{"compound": "AlP2Sb", "space_group": "R3m, rhombohedral", "method": "MS2", "volume [Å³ per atom]": 26.4}
{"compound": "MgHgSe2", "space_group": "P3m1", "method": "HSE06@PBE", "computed smallest direct gap [eV]": 1.112}
{"compound": "Co3Cu3La2", "space_group": "Pmmm, orthorhombic", "method": "DFT-LDA", "remark": "doubtful", "density of states within about 0.2 eV of the Fermi level [states/eV per atom]": 0.619}
{"compound": "C2InScZn", "space_group": "P-4m2, tetragonal", "method": "PET-OMAD-S (machine-learned potential)", "energy of formation [eV per atom]": 0.52}
{"compound": "Al4AsSb3", "space_group": "Cm, monoclinic", "system": "+1.5% biaxial strain in the (010) plane, other dimensions held", "method": "GGA-PBEsol", "hole mass (harmonic mean over directions) [m_e]": 0.166, "energy relative to the unstrained cell [meV/atom]": 5.073, "mean in-plane stress, positive in tension [GPa]": 1.947}
{"compound": "GdLaO6V2", "space_group": "P4/mmm, tetragonal", "method": "r2SCAN meta-GGA", "remark": "not the ground state", "volume [Å³ per atom]": 11.6}
{"compound": "Ge3Se4Sn", "space_group": "Pm, monoclinic", "system": "+1.12% shear strain between [010] and [001]", "method": "LAK", "hole mass (harmonic mean over directions) [m_e]": 0.343}
{"compound": "Ga3AlN4", "space_group": "P3m1", "method": "PBE+D3(BJ)", "computed smallest direct gap [eV]": 2.159, "lab value": "Ga3AlN4 (alloy, P63mc): band gap 3.95 eV (film, 106 nm, 300 K, spectroscopic ellipsometry)"}
{"compound": "ZnSnPAs", "space_group": "R3m", "method": "GGA-PBE", "volume [Å³ per atom]": 24.8}
{"compound": "C3Hf2NZr2", "space_group": "R-3m, rhombohedral", "method": "PET-OMat-S (machine-learned potential)", "elastic constant C44 [GPa]": 171.3}
{"compound": "cadmium diarsenide (CdAs2)", "space_group": "I4122, tetragonal", "system": "+3% biaxial strain in the (001) plane", "method": "PW91", "energy relative to the unstrained cell [meV/atom]": 7.762, "mean in-plane stress, positive in tension [GPa]": 1.512}
{"compound": "NbReS2Se2", "space_group": "P-6m2, hexagonal", "method": "r2SCAN+D3(BJ)", "density [g/cm³]": 6.973, "mean distance to the nearest neighbour [Å]": 2.489, "lattice constant a [Å]": 3.349, "lattice constant c [Å]": 12.28, "mean distance from the Nb site to its 6 nearest neighbours [Å]": 2.573}
{"compound": "HfO6Sr2Zr", "space_group": "P4mm, tetragonal", "method": "GGA-PBEsol", "mean electron mass [electron masses]": 0.55}
{"compound": "AsMg2RbSe", "space_group": "I-4m2, tetragonal", "method": "GGA-PBEsol", "computed band gap [eV]": 0.54}
{"compound": "Hf3O8Zr", "space_group": "Amm2, orthorhombic", "system": "+1.5% biaxial strain in the (010) plane, other dimensions held", "method": "GGA-PBEsol", "remark": "doubtful", "energy relative to the unstrained cell [meV/atom]": 5.698}
{"compound": "SnGe2O6", "space_group": "C222", "method": "mBJ", "remark": "doubtful", "hole mass (harmonic mean over directions) [m_e]": 5.385}
{"compound": "LiMnNbO4", "space_group": "P4322, tetragonal", "method": "HSE03", "remark": "not the ground state", "net moment [μB per atom]": 0.71}
{"compound": "AuInO", "space_group": "P4/mmm, tetragonal", "method": "GGA-PBE", "density of states within about 0.2 eV of the Fermi level [states/eV per atom]": 0.342}
{"compound": "Ba2HfO6Pb", "space_group": "P4/mmm, tetragonal", "method": "GGA-PBEsol", "remark": "doubtful: the gap is so narrow that the bands may be inverted", "mean electron mass [electron masses]": 0.17}
{"compound": "barium hydride iodide (BaHI)", "space_group": "P4/nmm, tetragonal", "method": "PET-OMAD-S+D3(BJ) (machine-learned potential)", "volume [Å³ per atom]": 26.0, "lab value": "volume 28.73 Å³/atom (diffraction)"}
{"compound": "beta-cadmium indium selenide", "space_group": "I-4, tetragonal", "method": "GGA-PBE", "hole mass (harmonic mean over directions) [m_e]": 0.258}
{"compound": "AlInO3", "space_group": "R32, rhombohedral", "system": "+2.25% uniaxial strain along [0001], other dimensions held", "method": "SevenNet-0 (machine-learned potential)", "energy relative to the unstrained cell [meV/atom]": 4.420, "uniaxial stress, positive in tension [GPa]": 5.707}
{"compound": "As3Ga2In", "space_group": "I-4m2, tetragonal", "system": "+2.4% biaxial strain in the (001) plane", "method": "PBE+D3(BJ)", "energy relative to the unstrained cell [meV/atom]": 7.924, "mean in-plane stress, positive in tension [GPa]": 2.034}
{"compound": "HfWC", "space_group": "Pnma", "method": "GGA-PBE", "density of states within about 0.4 eV of the Fermi level [states/eV per atom]": 0.424}